Crystal; Symmetry; System; Theory; Result; measured
Mn3B2; P4/mbm; neutral B vacancy, 40-atom cell, Mn-rich; PET-OMat-S (machine-learned potential); ΔE_f 0.66 eV; -
orthorhombic lanthanum nickel telluride (La5NiTe2); No. 55; (010) surface plane, 18.8 Å film; HSE06; workfunction 2.78 eV; -
hexagonal calcium lanthanum nickel germanide (CaLaNi4Ge2); No. 187; (11-20) surface plane, 4.1 Å film; PBEsol; surface energy 1.43 J m-2; -
monoclinic Ti-V-Pd compound TiV3Pd8; No. 12; -; r2SCAN; calculated E_g 0.00 eV; -
monoclinic Sn2GeSi; No. 11; -; HSE06; calculated E_g 0.57 eV; -
rhombohedral Ca-Pt compound Ca4Pt3; No. 166; -; HSE06; calculated E_g 0.00 eV; -
monoclinic scandium hafnium zirconium nitride (Sc3Hf2ZrN6); No. 12; (010) surface plane, 14.3 Å film; PBEsol; D(E) averaged from about 0.2 eV below to about 0.2 eV above E_F 0.331 states/eV per atom; -
Ba2LaO3; -; (001) film, about 12 Å thick (on the ordered crystal's own axes), with Sr for the outermost Ba; PBEsol; "⟨d_NN⟩ 2.449 Å; thickness between the outermost atoms 9.379 Å; first-neighbor distance from a substitutional site to the film's host atoms 2.423 Å"; -
tetragonal barium bismuth niobium oxide (Ba2BiNbO6); No. 87; neutral niobium vacancy, 40-atom cell; PBEsol; "calculated max. energy gap near E_F 0.960 eV; calculated ε(lowest unoccupied) − ε(highest occupied) 0.000 eV"; Ba2BiNbO6 (double perovskite, R-3): band gap 2.8 eV (film, 300 K, UV-vis-NIR absorption)
tetragonal Sr-Sc-Pt-Zn compound SrScPt2Zn; No. 119; -; optB88-vdW; D(E) averaged from about 0.4 eV below to about 0.4 eV above E_F 0.537 states/eV per atom; -
orthorhombic V-Ni compound VNi; No. 62; titanium-for-vanadium substitution (10-fold site), 1 in 16; HSE06; substitutional energy -0.72 eV; -
Hf2Ti2N3; C2/m; (001) surface, 5.1 Å film; HSE06; D(E) averaged from about 0.2 eV below to about 0.2 eV above E_F 0.519 states/eV per atom; -